{"compound": "Ta₂AsP", "space_group": "#44", "system": "-1% biaxial strain in the (001) plane", "method": "DFT (r2SCAN)", "density of states within about 0.2 eV of the Fermi energy [states/eV per atom]": 0.121, "elastic strain energy [meV atom⁻¹]": 4.022, "avg. in-plane stress (+ = tension) [GPa]": -3.878}
{"compound": "MnP-type iron arsenide", "space_group": "#62", "method": "DFT-LDA", "remark": "doubtful", "density of states within about 0.2 eV of the Fermi energy [states/eV per atom]": 0.477}
{"compound": "PtCo₂Fe₃", "space_group": "#65", "method": "DFT (PBE)", "density of states within about 0.2 eV of the Fermi energy [states/eV per atom]": 0.954, "spin polarisation in the vicinity of the Fermi level [%]": -70.96, "largest atomic spin magnetic moment [μB]": 2.891}
{"compound": "B2 GaCo", "method": "DFT (r2SCAN)", "density of states within about 0.2 eV of the Fermi energy [states/eV per atom]": 0.529, "average vF [10⁵ m/s]": 2.797}
{"compound": "Ga₅PSb₄", "space_group": "#123", "system": "at 6 GPa", "method": "DFT (PBE)", "remark": "doubtful", "density of states within about 0.2 eV of the Fermi energy [states/eV per atom]": 0.428}
{"compound": "VLi₄O₄", "space_group": "#82", "method": "DFT (PBEsol)", "density of states within about 0.2 eV of the Fermi energy [states/eV per atom]": 0.483, "spin polarisation in the vicinity of the Fermi level [%]": 99.59, "largest atomic spin magnetic moment [μB]": 0.853}
{"compound": "vanadium disulfide (VS₂)", "space_group": "#164", "method": "r2SCAN+rVV10", "density of states within about 0.2 eV of the Fermi energy [states/eV per atom]": 0.736, "average vF [10⁵ m/s]": 3.065}
{"compound": "NbMoN2", "space_group": "P-3m1", "system": "+2% biaxial strain in the (10-10) plane", "method": "DFT (PBE)", "density of states within about 0.2 eV of the Fermi energy [states/eV per atom]": 0.405, "average vF [10⁵ m/s]": 5.799}
{"compound": "MoCrN₂", "space_group": "#164", "method": "DFT (PBE)", "remark": "doubtful", "density of states within about 0.2 eV of the Fermi energy [states/eV per atom]": 0.681, "average vF [10⁵ m/s]": 4.368}
{"compound": "NbBiSn₂O₆", "space_group": "#123", "method": "WC", "density of states within about 0.2 eV of the Fermi energy [states/eV per atom]": 0.253}
{"compound": "ferrite (iron)", "method": "DFT (PBEsol)", "density of states within about 0.2 eV of the Fermi energy [states/eV per atom]": 0.949, "average vF [10⁵ m/s]": 4.154, "spin polarisation in the vicinity of the Fermi level [%]": 45.13, "VRH shear modulus G [GPa]": 98.49, "polycrystalline Young's modulus (Hill) [GPa]": 256.5, "C11 [GPa]": 312.1, "experiment": "shear modulus = 82.2 GPa (averaged from the elastic constants by Kröner's method, at room temperature, by resonant ultrasound spectroscopy, on a single crystal), Young's modulus = 200 GPa (bcc, average), C11 = 234 GPa (bcc, single crystal, 298 K)"}
{"compound": "NiPtGeSi", "space_group": "#6", "method": "DFT (PBEsol)", "density of states within about 0.2 eV of the Fermi energy [states/eV per atom]": 0.275}
{"compound": "GaAlBi2", "space_group": "P3m1", "system": "-4.5% uniaxial strain along [0001]", "method": "PW91", "density of states within about 0.2 eV of the Fermi energy [states/eV per atom]": 0.061}
{"compound": "ReMoO6", "space_group": "P4/mmm", "system": "on the lattice of CrMoO6", "method": "DFT (PBEsol)", "density of states within about 0.2 eV of the Fermi energy [states/eV per atom]": 0.148}
{"compound": "Ni₂LuGe₂", "space_group": "#139", "method": "WC", "density of states within about 0.2 eV of the Fermi energy [states/eV per atom]": 0.650}
{"compound": "Al₂NiRu", "space_group": "#123", "system": "+1.6% biaxial strain in the (001) plane", "method": "DFT (PBE)", "density of states within about 0.2 eV of the Fermi energy [states/eV per atom]": 0.346, "average vF [10⁵ m/s]": 5.349, "elastic strain energy [meV atom⁻¹]": 6.243, "avg. in-plane stress (+ = tension) [GPa]": 4.934}